Computed values

Q: What does HSE06@PBE give for a sheet of W2Se3Te (Pmn21) (2 layers)?
A: The computed direct gap E<sub>g</sub>,dir is 1.563 eV.

Task: estimate the DFT (PBEsol) result for Al<sub>2</sub>Ga<sub>2</sub>P<sub>3</sub>Cl<sub>3</sub>(1 0 0) surface (C2, monoclinic) (5.1 Å thick film).
Answer: computed direct gap E<sub>g</sub>,dir 1.423 eV

When bulk Y2O3 (Ia-3) is measured, the band gap is 5.6 eV (approximate).
Task: estimate the DFT-LDA result for the (010) surface of Y2O3 (Pbcn) (11.6 Å film).
Answer: computed direct gap E<sub>g</sub>,dir 2.916 eV

In experiments on bulk KF (rock-salt, Fm-3m), the band gap is 11.0 eV (approximate).
Q: What does HSE06@PBE give for the (110) surface of KF (Fm-3m) (9.4 Å film)?
A: The computed direct gap E<sub>g</sub>,dir is 6.639 eV.

Measurements on bulk Ga2O3 (β, C2/m) find a smallest direct gap of 4.9 eV (ARPES).
Task: estimate the PBE+D3 result for β-Ga<sub>2</sub>O<sub>3</sub>(1 0 0) surface (17.9 Å thick film).
Answer: computed direct gap E<sub>g</sub>,dir 2.236 eV

When bulk SiO2 (P42/mnm) is measured, the optical gap is 8.75 eV (single crystal, 290 K, optical absorption threshold).
Task: estimate the HSE06@PBE result for α-cristobalite SiO<sub>2</sub>(0 0 1) surface (7.0 Å thick film).
Answer: computed direct gap E<sub>g</sub>,dir 5.499 eV

Q: What does PBE0@PBE give for antifluorite PtK<sub>2</sub>Cl<sub>6</sub>(1 1 0) surface (13.7 Å thick film)?
A: The computed direct gap E<sub>g</sub>,dir is 3.941 eV.

Task: estimate the DFT (PBE) result for MgAgAs-type SnAuLu(1 1 0) surface (4.7 Å thick film).
Answer: computed direct gap E<sub>g</sub>,dir 0.315 eV

Q: What does PW91 give for Si<sub>3</sub>GeSn<sub>2</sub>(1 0 0) surface (I-4m2, tetragonal) (8.3 Å film with H-terminated surfaces)?
A: The computed direct gap E<sub>g</sub>,dir is 0.952 eV.

Task: estimate the PW91 result for AuRbS (Cmcm, orthorhombic).
Answer: computed direct gap E<sub>g</sub>,dir 2.134 eV

Q: What does HSE06 hybrid DFT give for ordered Mg<sub>0.2</sub>Zn<sub>0.8</sub>S<sub>0.2</sub>Se<sub>0.8</sub>(11-20) surface (R3m, rhombohedral) (8.0 Å thick film)?
A: The computed direct gap E<sub>g</sub>,dir is 3.218 eV.

In experiments on InTe (P63/mmc), the band gap is 2.1 eV (film, 1 layer, scanning tunnelling spectroscopy).
Task: estimate the HSE06@PBE result for a 2D sheet of InTe (P6<sub>3</sub>/mmc, hexagonal) (layer number N = 1).
Answer: computed direct gap E<sub>g</sub>,dir 2.275 eV

Task: estimate the DFT (PBEsol) result for TiAg<sub>4</sub>S<sub>4</sub>(1 0 0) surface (I-42m, tetragonal) (8.8 Å thick film).
Answer: computed direct gap E<sub>g</sub>,dir 0.652 eV

Task: estimate the DFT (PBEsol) result for a (10-10) film of Li3LaBi2 (about 12 Å thick) (remark: doubtful: the gap is so narrow that the bands may be crossed or inverted).
Answer: computed direct gap E<sub>g</sub>,dir 0.164 eV

Task: estimate the HSE06 hybrid DFT result for Ga<sub>2</sub>InSbAs<sub>2</sub>(11-20) surface (P3m1, trigonal) (10.7 Å thick film).
Answer: computed direct gap E<sub>g</sub>,dir 1.306 eV

Task: estimate the HSE06@PBE result for a 2D sheet of ZnSn<sub>2</sub>O<sub>3</sub> (P2<sub>1</sub>/m, monoclinic) (2-layer-thick film).
Answer: computed direct gap E<sub>g</sub>,dir 1.913 eV

Q: What does HSE06 hybrid DFT give for TaLi<sub>2</sub>SbN<sub>4</sub> (C2/m, monoclinic)?
A: The computed direct gap E<sub>g</sub>,dir is 2.050 eV.

Q: What does HSE06 hybrid DFT give for rock-salt NaH(1 1 0) surface (8.5 Å thick film)?
A: The computed direct gap E<sub>g</sub>,dir is 4.377 eV.

Q: What does HSE06@PBE give for a 2D sheet of BiSbTe<sub>3</sub> (P2<sub>1</sub>/m, monoclinic) (layer number N = 1)?
A: The computed direct gap E<sub>g</sub>,dir is 1.420 eV.

Task: estimate the HSE06@PBE result for a 2D sheet of ordered InSe<sub>0.5</sub>S<sub>0.5</sub> (Pm, monoclinic) (layer number N = 1).
Answer: computed direct gap E<sub>g</sub>,dir 2.549 eV

Q: What does TPSS give for ordered Si<sub>0.5</sub>Sn<sub>0.5</sub>(0001) surface (P6<sub>3</sub>/mmc, hexagonal) (20.7 Å film with H-terminated surfaces)?
A: The computed direct gap E<sub>g</sub>,dir is 0.463 eV.

Experiment gives bulk Ta2O5 (Amm2) a band gap of 4.0 eV (powder, diffuse reflectance).
Q: What does DFT (PBEsol) give for Ta<sub>2</sub>O<sub>5</sub>(0 1 0) surface (Cmmm, orthorhombic) (6.5 Å thick film)?
A: The computed direct gap E<sub>g</sub>,dir is 2.900 eV.

In the lab, bulk Al2MgS4 (Pnma) shows a band gap of 4.14 eV (single crystal, 300 K, optical energy gap).
Q: What does r²SCAN+D4 give for a 2D sheet of Al<sub>2</sub>MgS<sub>4</sub> (R-3m, rhombohedral) (2-layer-thick film)?
A: The computed direct gap E<sub>g</sub>,dir is 2.912 eV.

As measured, GaSe (R3m) has a band gap of 3.5 eV (film, doped, 1 layer, 77 K, Scanning tunnelling spectroscopy).
Task: estimate the PBE0@PBE result for a 2D sheet of 3R-GaSe (layer number N = 1).
Answer: computed direct gap E<sub>g</sub>,dir 3.595 eV